Relaxed structures from a DFT study of GaAs (F-43m) with Pb on 3.12% of the Ga sites (6.9×10²⁰ cm⁻³); periodic array of neutral dopants, at the undoped r2SCAN lattice

They can include metastable forms, forms that only their symmetry keeps from distorting, and reference structures, such as a clean host or a free molecule. Many lattices were held, and may come from another functional.

A doped cell (32 As, 31 Ga and 1 Pb atoms), relaxed in r2SCAN on the undoped crystal's lattice:
64
Lattice="11.336 0 0 0 11.336 0 0 0 11.336" pbc="T T T"
Pb 0 0 0
Ga 5.668 0 0
Ga 8.457 2.879 0.005
Ga 0 5.668 0
Ga 5.668 5.668 0
Ga 2.879 8.457 0.005
As 7.084 1.418 1.418
As 4.273 4.273 1.425
As 9.918 4.252 1.418
As 1.418 7.084 1.418
As 7.063 7.063 1.425
As 4.252 9.918 1.418
As 1.568 1.568 1.568
As 9.768 9.768 1.568
Ga 5.669 2.836 2.836
Ga 2.836 5.669 2.836
Ga 8.5 5.667 2.836
Ga 5.667 8.5 2.836
Ga 8.457 0.005 2.879
Ga 11.331 2.879 2.879
Ga 0.005 8.457 2.879
Ga 2.879 11.331 2.879
As 4.273 1.425 4.273
As 9.918 1.418 4.252
As 1.425 4.273 4.273
As 7.085 4.251 4.251
As 4.251 7.085 4.251
As 9.911 7.063 4.273
As 1.418 9.918 4.252
As 7.063 9.911 4.273
Ga 0 0 5.668
Ga 5.668 0 5.668
Ga 2.836 2.836 5.669
Ga 8.5 2.836 5.667
Ga 0 5.668 5.668
Ga 5.668 5.668 5.668
Ga 2.836 8.5 5.667
Ga 8.5 8.5 5.669
As 1.418 1.418 7.084
As 7.063 1.425 7.063
As 4.251 4.251 7.085
As 9.911 4.273 7.063
As 1.425 7.063 7.063
As 7.085 7.085 7.085
As 4.273 9.911 7.063
As 9.918 9.918 7.084
Ga 2.879 0.005 8.457
Ga 5.667 2.836 8.5
Ga 0.005 2.879 8.457
Ga 2.836 5.667 8.5
Ga 8.5 5.669 8.5
Ga 5.669 8.5 8.5
Ga 11.331 8.457 8.457
Ga 8.457 11.331 8.457
As 9.768 1.568 9.768
As 1.568 9.768 9.768
As 4.252 1.418 9.918
As 1.418 4.252 9.918
As 7.063 4.273 9.911
As 4.273 7.063 9.911
As 9.918 7.084 9.918
As 7.084 9.918 9.918
Ga 2.879 2.879 11.331
Ga 8.457 8.457 11.331

A doped cell (32 As, 31 Ga and 1 Pb atoms, net moment 0.6 μB), relaxed in r2SCAN on the undoped crystal's lattice:
64
Lattice="11.336 0 0 0 11.336 0 0 0 11.336" pbc="T T T"
Pb 0 0 0
Ga 5.668 0 0
Ga 8.459 2.877 0.006
Ga 0 5.668 0
Ga 5.668 5.668 0
Ga 2.877 8.459 0.006
As 7.082 1.418 1.418
As 4.272 4.272 1.423
As 9.918 4.254 1.418
As 1.418 7.082 1.418
As 7.064 7.064 1.423
As 4.254 9.918 1.418
As 1.569 1.569 1.569
As 9.767 9.767 1.569
Ga 5.669 2.836 2.836
Ga 2.836 5.669 2.836
Ga 8.5 5.667 2.836
Ga 5.667 8.5 2.836
Ga 8.459 0.006 2.877
Ga 11.33 2.877 2.877
Ga 0.006 8.459 2.877
Ga 2.877 11.33 2.877
As 4.272 1.423 4.272
As 9.918 1.418 4.254
As 1.423 4.272 4.272
As 7.085 4.251 4.251
As 4.251 7.085 4.251
As 9.913 7.064 4.272
As 1.418 9.918 4.254
As 7.064 9.913 4.272
Ga 0 0 5.668
Ga 5.668 0 5.668
Ga 2.836 2.836 5.669
Ga 8.5 2.836 5.667
Ga 0 5.668 5.668
Ga 5.668 5.668 5.668
Ga 2.836 8.5 5.667
Ga 8.5 8.5 5.669
As 1.418 1.418 7.082
As 7.064 1.423 7.064
As 4.251 4.251 7.085
As 9.913 4.272 7.064
As 1.423 7.064 7.064
As 7.085 7.085 7.085
As 4.272 9.913 7.064
As 9.918 9.918 7.082
Ga 2.877 0.006 8.459
Ga 5.667 2.836 8.5
Ga 0.006 2.877 8.459
Ga 2.836 5.667 8.5
Ga 8.5 5.669 8.5
Ga 5.669 8.5 8.5
Ga 11.33 8.459 8.459
Ga 8.459 11.33 8.459
As 9.767 1.569 9.767
As 1.569 9.767 9.767
As 4.254 1.418 9.918
As 1.418 4.254 9.918
As 7.064 4.272 9.913
As 4.272 7.064 9.913
As 9.918 7.082 9.918
As 7.082 9.918 9.918
Ga 2.877 2.877 11.33
Ga 8.459 8.459 11.33
